Computed values

GdAgAl [P21/m]; PBE+U; maximum site-projected spin moment: 6.980 μ_B
H2MnFeO4 [Pmc21], at 6 GPa; r2SCAN; average DOS within approximately ±0.4 eV of the Fermi level: 0.236 states/eV per atom; spin polarization ratio near the Fermi energy: -100 %; maximum site-projected spin moment: 3.968 μ_B
tetragonal Li2CaSiO4 [I-42m, no. 121]; SevenNet-0 (machine-learned potential); formation energy: -2.71 eV per atom
monoclinic In5P4As [Cm, no. 8]; AM05; atomic volume: 26.5 Å3/atom
θ-Al2O3, +1% biaxial strain in the (001) plane; PBEsol; min. optical phonon freq. at Γ (imag. as negative): 186.4 cm^-1
tetragonal Ba2ZrPbO6 [I4/m, no. 87], -0.8% biaxial strain in the (001) plane; MACE-MPA-0 (machine-learned potential); E(ε) − E(0): 1.420 meV/atom; direction-averaged in-plane stress σ_ip (positive for tension): -1.812 GPa
monoclinic Sn5Ge3O8 [Cm, no. 8]; LDA (remark: doubtful: the cell's symmetry or starting geometry may have kept it from a lower structure); calculated direct gap E_g,dir: 1.587 eV
monoclinic SnPbSi [Pm, no. 6]; PET-MAD-S 1.6 (machine-learned potential) (remark: without LO-TO splitting); top zone-centre optical mode: 415 cm^-1
tetragonal Sr2SnZrS2O4 [I4/m, no. 87]; LDA (remark: doubtful); hole conductivity effective mass (directional harmonic mean): 1.315 m_0
tetragonal LaYAl2O6 [I-42m, no. 121], -3% biaxial strain in the (001) plane, other dimensions held; optB86b-vdW (remark: doubtful); hole conductivity effective mass (directional harmonic mean): 0.989 m_0
monoclinic Au2MnSiO4 [Pc, no. 7]; PBE+U; magnetic moment: 0.62 μ_B/atom
orthorhombic Sr2CuO3 [Immm, no. 71]; PBE; atomic volume: 15.2 Å3/atom; vs measured: volume = 14.54 Å³/atom (diffraction)
rhombohedral MoRh [R-3m, no. 166], -1% biaxial strain in the (0001) plane; PBE; average DOS within approximately ±0.2 eV of the Fermi level: 0.939 states/eV per atom; mean Fermi velocity ⟨v_F⟩: 5.849 10⁵ m/s; E(ε) − E(0): 5.481 meV/atom; direction-averaged in-plane stress σ_ip (positive for tension): -5.752 GPa
rhombohedral Ti2AlRuO6 [R3, no. 146]; PBE; atomic volume: 10.2 Å3/atom
tetragonal ZrTiSe4 [P-4m2, no. 115]; PBEsol; atomic volume: 21.9 Å3/atom; vs measured: ZrTiSe4 (P2/m): volume = 23.13 Å³/atom (diffraction)
cubic RbKPtI6 [F-43m, no. 216], +1.5% uniaxial strain along [111]; PBE (remark: doubtful: the gap is so narrow that the bands may be inverted); m_e*: 0.30 m_0
tetragonal BaSnZr2O6 [I-42m, no. 121]; r2SCAN; theoretical density: 6.184 g/cc; average distance from each atom to its closest neighbor: 2.220 angstrom; unit cell dimension a: 5.843 angstrom; unit cell dimension c: 8.407 angstrom; mean distance between the tin site and the 8 closest atoms: 2.762 angstrom
cubic Mn3Fe5 [Im-3m, no. 229]; PET-OMat-S (machine-learned potential); min. optical phonon freq. at Γ (imag. as negative): 163.6 cm^-1
laffittite (AgHgAsS3), -3% biaxial strain in the (001) plane; LAK; m_e*: 1.03 m_0
hexagonal MoP, +1.6% uniaxial strain along [0001], other dimensions held; r2SCAN; calculated E_gap: 0.00 eV; vs measured: unstrained MoP (P-6m2): band gap = 0 eV (a metal, no gap)
trigonal Sb2O3 [P-3m1, no. 164]; r2SCAN; m_e*: 0.26 m_0
orthorhombic HfSiO4 [Fmmm, no. 69], -2.4% uniaxial strain along [010], other dimensions held; optB88-vdW; m_e*: 0.73 m_0
monoclinic Ga2Al4As3Sb3 [Cm, no. 8]; mBJ; m_e*: 0.15 m_0
tetragonal CsNaPb2Br6 [P4/mmm, no. 123]; PET-OMat-S+D3(BJ) (machine-learned potential); single-crystal elastic constant C44: 4.28 GPa; ν (Hill average): 0.306; isotropic aggregate V_P: 2.725 km s⁻¹; isotropic aggregate V_S: 1.441 km s⁻¹; θ_D^el: 137.6 K
trigonal WSiC2 [P3m1, no. 156], -1% biaxial strain in the (0001) plane; PBEsol; strain along the (0001) plane normal: 0.571 %
Ba2TiZrO6 [P4/mmm], -2% uniaxial strain along [100]; r2SCAN; atomic volume: 13.6 Å3/atom
tetragonal K2OsH5Br [I4mm, no. 107]; PBE (remark: not the ground state; doubtful: the gap is so narrow that the bands may be inverted); m_e*: 2.52 m_0
monoclinic BiTaSe4 [Cm, no. 8], +1% biaxial strain in the (100) plane; optB88-vdW; atomic volume: 27.7 Å3/atom
orthorhombic Ru7Co [Pmmm, no. 47]; PBEsol (remark: doubtful: it includes the strain energy of another functional's geometry); formation energy: 0.15 eV per atom
BePbAs2 [R3m], -1.2% uniaxial strain along [11-20]; PW91; average DOS within approximately ±0.2 eV of the Fermi level: 0.128 states/eV per atom
MgZnSe2 [P3m1], +1.6% biaxial strain in the (0001) plane, other dimensions held; PBEsol; average distance from each atom to its closest neighbor: 2.495 angstrom; shortest center-to-vertex distance in the Mg coordination polyhedron: 2.552 angstrom; longest Mg bond length in the first coordination shell: 2.603 angstrom
monoclinic Mg10TlGa [C2, no. 5], -1.5% biaxial strain in the (001) plane; LAK; average DOS within approximately ±0.4 eV of the Fermi level: 0.340 states/eV per atom; direction-averaged in-plane stress σ_ip (positive for tension): -1.111 GPa